Calculated properties

With r2SCAN meta-GGA, we obtain for BeBCN3 (space group C2221) a magnetization M of 0.0 μB/atom.
With HSE06 hybrid DFT, we obtain for As2O5 (space group C2/c, no. 15) a calculated smallest valence-to-conduction band separation at the same k-point of 3.90 eV and a calculated band gap in the presence of spin-orbit coupling of 3.89 eV.
Measurements on KAsO3 (P21/c) find a volume of 17.18 Å³/atom (100 K, diffraction). Calculations on KAsO3 (space group P-1) with r2SCAN meta-GGA yield a cell volume per atom of 18 Å3/atom.
Calculations on LiAl7O2N6 (space group P2/m, no. 10) with r2SCAN meta-GGA yield a magnetization M of 0.0 μB/atom.
With r2SCAN meta-GGA, we obtain for the (010) surface of Cs3SnF5 (space group Ibam, no. 72) an ionization potential (semilocal DFT) of 4.52 eV and a depth of the conduction band minimum below the vacuum level in semilocal DFT of 2.03 eV.
Calculations on the point defect Vac_N^{×} in Mo2N (space group C2/m, no. 12) (N-rich limit) with r2SCAN meta-GGA yield a ΔEf of 1.5 eV.
Calculations on K4Mg3BeTe4Cl4 (space group P1, no. 1) with r2SCAN meta-GGA yield a magnetization M of 0.0 μB/atom.
Calculations on Mg2S2Cl3 (space group C2, no. 5) with derived from HSE06, and from the study of self-trapping (r2SCAN, with the carrier's self-interaction removed), with any spin-orbit correction yield a calculated separation of the self-trapped hole level from the CBM (any SOC correction included in the gap) of 1.47 eV.
With r2SCAN meta-GGA, we obtain for RbNaTiGeO5 (space group Cmme, no. 67) a cell volume per atom of 15 Å3/atom.
With HSE06 hybrid DFT, we obtain for CsNaGe2O5 (space group P21/c, no. 14) a calculated energy band gap of 4.9 eV.
Calculations on the point defect Vac_O^{×} in SrBe4SnO7 (space group P63mc, no. 186) (O-rich limit) with r2SCAN+rVV10 yield a ΔEf of 5.9 eV.
Calculations on CuCrO4 (space group P-1, no. 2) with r2SCAN+U+rVV10 yield a ΔEf of -1.3 eV per atom.